DFT results

At the HISS level, AgLaSn in I4/mmm (remark: doubtful: the average over energy may be far from the value at the Fermi level itself, and can even change the other way) shows a density of states within about 0.2 eV of the Fermi level of 0.807 states/eV per atom. At the GGA-PBEsol level, Lu3SeP2 in Immm shows a density of states within about 0.2 eV of the Fermi level of 0.232 states/eV per atom, a shear modulus (Hill average) of 67.25 GPa, a Young's modulus (Hill average) of 163.4 GPa, a Poisson's ratio (Hill average) of 0.215, a longitudinal speed of sound in a polycrystal of 4.555 km/s and a transverse speed of sound in a polycrystal of 2.744 km/s. At the r²SCAN level, PdCu3 in I4/mmm shows a density of states within about 0.2 eV of the Fermi level of 0.315 states/eV per atom, a mean Fermi velocity of 8.348 10⁵ m/s, a Drude plasma energy (mean over directions) of 7.251 eV, a Drude plasma energy (in the basal plane) of 7.032 eV, a Drude plasma energy (along c) of 7.671 eV and a resistivity times mean free path, ρλ (mean over directions) of 8.736 10⁻¹⁶ Ω m². According to GGA-PBEsol, Sr2Fe2OS2F2 in I4/mmm has a density of states within about 0.2 eV of the Fermi level of 0.522 states/eV per atom, a spin polarisation near the Fermi level of -27.41 % and a largest spin moment on one atom of 2.889 μB. As measured, it has an ordered moment of 3.3 μB (for Fe, give or take 0.1, taking the structure to be a non-collinear two-k one, at 12 to 20 K, by neutron diffraction, on a powder).